Simulation summary

hybrid DFT (HSE06) gives In3AsP2 (Cc) a net magnetic moment μ of 0.00 μ_B/atom.
DFT (r2SCAN) gives Sc3InO6 (R3) a net magnetic moment μ of 0.00 μ_B/atom.
DFT (r2SCAN) predicts that V5GaC2 (Immm) has a formation energy of -0.48 eV atom⁻¹.
derived from HSE06, and from the study of doping limits (r2SCAN, against HSE06's band edges) predicts that AgCd2AlTe4 (I-42m) has a width of the Fermi-level window between the doping limits of 0.95 eV.
hybrid DFT (HSE06) gives CaY2Te4 (P2/m) a theoretical electronic band gap of 1.28 eV.
Experimentally, NaBa4Sb3O12 (Im-3m) has a volume of 14.18 Å³/atom (298 K, diffraction). r2SCAN+rVV10 gives NaBa4Sb3O12 (Im-3m) a volume per atom of 14.1 Å³ per atom.
Experiment gives BaB6 (Pm-3m) a Young's modulus of 385 GPa (CaB6 type). DFT (r2SCAN) gives barium hexaboride (Pm-3m) a shear elastic modulus of 139 GPa and a Young's modulus E of 319 GPa.
a hydrogen-like model (on r2SCAN+rVV10's band mass) gives the point defect Pb(Sb) in ScSb3Te6 (R-3m) (remark: a hydrogen-like estimate) a defect acceptor charge transition level (CTL) relative to E_V from the HSE06 hybrid functional of 0.00 eV and a HSE06 energy separation between the deepest defect level and the nearest band edge of 0.00 eV.